Calculated properties

[DFT-r2SCAN] Hf₃Co₃Cu₄ (P3m1, No. 156), in the unit cell of Ti₃Co₃Cu₄: magnetic moment per atom = 0.5 Bohr magnetons per atom
[DFT-HSE06] CsAgAu₂Se₂ (C2/m, No. 12), under biaxial strain of +0.8% in the (001) plane: m_e* = 0.39 m₀
[RPA@r2SCAN] Y2Cr2C3 (C2/m): E_f = -0.4 eV/atom
[DFT-r2SCAN] MoNbAs₃ (C2/m, No. 12), under biaxial strain of -1.6% in the (100) plane: longest center-to-vertex distance in the Mo coordination polyhedron = 2.620 Å, out-of-plane strain ε_⊥ for the (100) orientation = 0.703 %
[MS0] HfPt₆Ge₆ (P6/mmm, No. 191): calculated energy band gap = 0.0 eV
[EAM (force field)] Pt₃Ag₅ (Cmmm, No. 65): lowest optical phonon frequency at Γ (imaginary shown as negative) = 63.81 cm⁻¹
[AM05] AuPbSb (F-43m): N(E) within ~0.2 eV of E_F = 0.313 states/eV per atom, Fermi velocity averaged over the Fermi surface = 7.073 10⁵ m/s
[DFT-HSE06] LaCoSi2 (Cmcm): calculated energy band gap = 0.0 eV
[DFT-PBEsol] RbKAgAs (P2₁/m, No. 11): E_f = -0.4 eV/atom
[DFT-HSE06] Mg5Ag3 (Cmmm) (remark: doubtful: it includes the strain energy of another functional's geometry): E_f = -0.2 eV/atom
[PBEsol+DMFT] MnCo₃Al₂ (P3̄m1, No. 164), -1.5% strain applied along the [0001] axis: largest long-lived d-shell local moment in the paramagnetic state = 3.198 μB, maximum instantaneous local moment of a d shell = 3.428 μB
[PBEsol+D3] BaAgSn6 (P4/mmm): calculated energy band gap = 0.0 eV
[DFT (LDA)] Co₂C (Pbcn, No. 60): cell volume per atom = 9 Å³/atom; vs measured: Co2C (Pnnm): volume = 9.38 Å³/atom (diffraction)
[PET-MAD-S 1.6 (machine-learned potential)] Nb3VAu2 (P1): cell volume per atom = 17 Å³/atom
[MACE-MPA-0 (machine-learned potential)] Ga2Al4Sb3As3 (P3m1): E_f = -0.3 eV/atom
[PBEsol+D3(BJ)] villiaumite (NaF): harmonic mean of the directional hole effective masses = 2.296 m₀